WCuAl2 in I4/mmm was studied in GGA-PBEsol, where its volume per atom equals 14.1 A^3/atom.

Bi1 Li1 Ru1 Zr1 in F-43m, cubic was studied in GGA-PBEsol, where its volume per atom equals 17.1 A^3/atom.

Within GGA-PBEsol, Ba1 Ca4 O5 in C2/m, monoclinic is found to have a volume per atom of 15.0 A^3/atom.

Experimentally, Al1 Na1 Se2 (C2/c) has a volume of 24.88 Å³/atom (diffraction). Within BEEF-vdW, Al1 Na1 Se2 in R-3m, rhombohedral is found to have a volume per atom of 21.6 A^3/atom.